C12H8Br2S (Pc): theory against experiment

Volume: calculated: r²SCAN+rVV10 12.04 Å³/atom | lab: 12.43 Å³/atom (100 K, diffraction)